Computed values

HSE06 hybrid DFT predicts that MoWTi2Si2Ge6 (space group C2) has an energy of formation of -0.26 eV per atom.

r2SCAN meta-GGA predicts that ZrAg₃KSe₄ (space group P-43m) has a hole mass (harmonic mean over directions) of 0.715 m_e.

DFT (PBEsol) gives Au₂TeS (space group Cmc2₁) a density of 9.811 g/cm³, a mean distance to the nearest neighbour of 2.514 Å, a lattice constant c of 8.086 Å and a mean distance from the Au site to its first shell of neighbours of 2.771 Å.

vdW-DF3-opt1 gives Cu₃MgB (space group Pm-3m) a density of states within about 0.2 eV of the Fermi level of 0.318 states/eV per atom.

HSE06 hybrid DFT predicts that VLuSe₄ (space group I4₁/a) has a density of 6.168 g/cm³, a mean distance to the nearest neighbour of 2.380 Å, a lattice constant a of 6.332 Å, a lattice constant c of 14.55 Å and a mean distance from Lu to its 8 nearest neighbours of 2.956 Å.

HSE06 hybrid DFT gives Zr₂YN₃ (space group I4/mmm) ((001)-plane biaxial strain: -0.5%) a theoretical band gap of 0.00 eV.

PBEsol+U predicts that InVF₃ (space group Pm-3m) ((111)-plane biaxial strain: -1%) has a largest spin moment on one atom of 2.730 μB, an energy relative to the unstrained cell of 0.737 meV/atom and a mean in-plane stress, positive in tension of -0.653 GPa.

PBEsol+DMFT predicts that Ti3Pt2PdGa2Al (space group Amm2) has a largest lasting moment of a d shell in the paramagnet of 0.283 μB, a largest instantaneous moment of a d shell of 1.622 μB and a mass enhancement of the quasiparticles of 1.287.

rigid-ion Morse (force field) predicts that ZrGeO4 (space group Cmmm) (-1.5% uniaxial strain along [100]) has a volume of 11.0 Å³ per atom. In the lab, unstrained ZrGeO4 (I41/a) shows a volume of 10.41 Å³/atom (diffraction).

WC gives Sc₂S (space group P-3m1) (+1.2% strain applied along the [1-100] axis) a volume of 20.2 Å³ per atom.

LDA (VWN) predicts that SnLiIn (space group F-43m) has a density of states within about 0.2 eV of the Fermi level of 0.437 states/eV per atom and a mean Fermi velocity of 11.24 10⁵ m/s.

DFT (PBEsol) gives Ca4Au4AsP3 (space group Imm2) a lowest optical phonon at the zone centre (negative if imaginary) of 41.62 cm⁻¹.

DFT-LDA gives AlGa₃P₃As (space group Cm) an energy of formation of -0.45 eV per atom.

r2SCAN meta-GGA gives Cu₂La₂I (space group P-6m2) (at the lattice parameters of La₂Ni₂I) a resistivity at 300 K of 107.4 μΩ cm.

HSE06 hybrid DFT predicts that PdNi₂Si₂ (space group P4/mbm) has a volume of 11.8 Å³ per atom.

DFT (PBEsol) gives Al₃ZnCa₃Ge₂ (space group P-62m) a lowest optical phonon at the zone centre (negative if imaginary) of 113.3 cm⁻¹, a resistivity from phonons at 300 K (in the basal plane) of 43.72 μΩ cm, a resistivity from phonons at 300 K (along c) of 41.34 μΩ cm, an electron-phonon coupling constant λ of 0.456 and an electrons' mean free path at 300 K of 6.199 nm.